Calculated properties

* Li9Hg (P4/mmm): r²SCAN cell volume per atom 20.0 Å^3/atom
* Th₆Pd₅Ag₃ (R3): r²SCAN calculated band gap Eg 0.00 eV
* CaNiAs (P6̄m2): r²SCAN calculated band gap Eg 0.00 eV
* TiCoGe (P6̄2m): GGA-PBEsol (remark: the magnetic order is undecided) magnetization M 0.00 μB per atom
* Th2SnTe (Fm-3m): r²SCAN+rVV10 formation enthalpy -0.87 eV atom⁻¹
* zinc-blende CuCl (F-43m): r²SCAN, of the electrons alone, at long wavelengths index of refraction (n) 2.121, birefringence magnitude 0.000 [lab value: refractive index 1.97 (nantokite)]
* Cu₂HgI₄ (I4̄): HSE calculated band gap Eg 1.74 eV [lab value: Cu2HgI4 (I-42m): band gap 1.96 eV (film, optical measurement)]
* Ca₂MgCd (P4/mmm): GGA-PBEsol square-wire resistivity ρ (w = 8 nm, T = 300 K) 20.1 μΩ-cm, phonon-limited resistivity–density product at 300 K 39.4 μΩ cm g/cm³
* CuS (P6̄m2), wavelength: 633, thickness: 200: PBEsol, for the best-conducting or the mean polarisation lowest plasmon energy (best-conducting or mean polarization) 1.63 eV
* Sr₂H₂IBr (P4mm): r²SCAN+rVV10 pressure coefficient of the mean refractive index 23.72 10⁻³ per GPa, maximum stress-optic constant C 8.15 per TPa, maximum acousto-optical figure of merit n⁶p²/(ρv³) for longitudinal sound waves 37.8 10⁻¹⁵ s³/kg, largest Brillouin scattering figure of merit n⁷p²/ρv 299.5 10⁻⁹ m² s/kg
* orthorhombic Ca₂Ge: r²SCAN volumetric mass density 3.04 g/cc, energy above the convex hull of competing phases -74 meV per atom, atomisation energy per atom 3.41 eV atom⁻¹
* BaNiZnP4 (I-4m2): r²SCAN cell volume per atom 19.0 Å^3/atom
* triclinic BiTaO₄: r²SCAN calculated lowest direct bandgap 3.39 eV [lab value: band gap 3.06 eV (powder, UV-vis diffuse reflectance)]
* SrCaTi₂O₆ (R3): r²SCAN volumetric mass density 4.55 g/cc, energy above the convex hull of competing phases 15 meV per atom, atomisation energy per atom 6.46 eV atom⁻¹
* Mg₅Ga₂Pb (I4/mcm): r²SCAN volumetric mass density 4.41 g/cc, energy above the convex hull of competing phases 44 meV per atom, atomisation energy per atom 2.25 eV atom⁻¹, total density of states (TDOS) at EF 0.28 per eV per atom
* AcTe₂ (P4/nmm): LDA volumetric mass density 8.22 g/cc, total density of states (TDOS) at EF 0.19 per eV per atom
* NaBiTe₂ (R3̄m): GGA-PBEsol proportion of the positive thermal expansion contribution cancelled by negative-Grüneisen phonons at 300 K in PBEsol 5 %
* MgHg₂ZnS₄ (I4̄): r²SCAN cell volume per atom 23.4 Å^3/atom
* ScNb₃WSe₈ (P6₃/mmc): r²SCAN, of the electrons alone, at long wavelengths index of refraction (n) 3.816, birefringence magnitude 1.043
* NaSr₂Rh (R3̄m): r²SCAN volumetric mass density 3.16 g/cc, atomisation energy per atom 2.57 eV atom⁻¹, total density of states (TDOS) at EF 0.362 per eV per atom
* Mg₃Pd₃InSb₂ (P3m1): r²SCAN, from the optical spectrum plasma frequency of the Drude term 4.90 eV
* CoTe2 (Pa-3): r²SCAN maximum magnetic moment on an individual atom 1.13 Bohr magnetons, saturation magnetization 0.18 T, unsigned degree of spin polarisation at EF 86 %, energy change from FM to the most stable non-FM ordering 118.8 meV per magnetic atom
* PbTi₄Cl₄ (P3̄m1): optB86b-vdW formation enthalpy -1.15 eV atom⁻¹
* ScTcC₂ (R3̄m): r²SCAN magnetization M 0.00 μB per atom